GGA-PBE predicts that LaBiGa2O6 [P-3m1] (remark: doubtful: it includes the strain energy of another functional's geometry) has a formation energy of -1.99 eV/atom.
GGA-PBE gives Zr4Co4Sb3As [P-43m] (remark: doubtful) a static dielectric constant of 28.2.
SevenNet-l3i5 (machine-learned potential) predicts that Co2PdNi2 [R-3m] (remark: without LO-TO splitting) has a highest zone-center phonon frequency of 322 cm-1.
r2SCAN+D3(BJ) gives Si2O3H2 [R-3] (-1.2% axial strain in the [0001] direction) a volume of 11.9 Å³/atom. When unstrained Si2O3H2 (R-3) is measured, the volume is 13.20 Å³/atom (diffraction).
PET-OMat-S (machine-learned potential) gives MnFe5 [P2/m] a volume of 11.2 Å³/atom.
GGA-PBEsol predicts that NaLaS2 (sodium lanthanum disulfide) [I41/amd] (orthorhombic Fdd2 starting geometry) has a density of 3.789 g/cm³, a mean distance to the nearest neighbour of 2.854 Å, a lattice constant a of 5.731 Å, a lattice constant c of 12.06 Å and a shortest distance from La to another atom of 2.849 Å.
MACE-MPA-0 (machine-learned potential) gives HfGeO4 [I-4m2] an elastic constant C44 of 55.32 GPa, a Poisson's ratio (Hill average) of 0.334, a longitudinal speed of sound in a polycrystal of 6.033 km/s, a transverse speed of sound in a polycrystal of 3.012 km/s and an elastic Debye temperature of 432.2 K.
PET-OMat-S+D3(BJ) (machine-learned potential) gives 1T-stannic selenide [P-3m1] a bulk modulus of 36 GPa.
PET-OMAD-S (machine-learned potential) predicts that C40 VSi2 [P6222] has a volume of 12.4 Å³/atom. Measurements on it find a volume of 12.82 Å³/atom (diffraction).
RPBE gives Cd4Hg4S7Se [Pm] (+1% (001) biaxial strain) a volume of 27.6 Å³/atom.
SevenNet-l3i5 (machine-learned potential) predicts that Na2TaNbO6 [R3] has a volume of 12.4 Å³/atom.
HSE06@PBE gives HfZrO4 [Pmmn] (+4.5% shear strain between [100] and [001]) a theoretical band gap of 6.30 eV.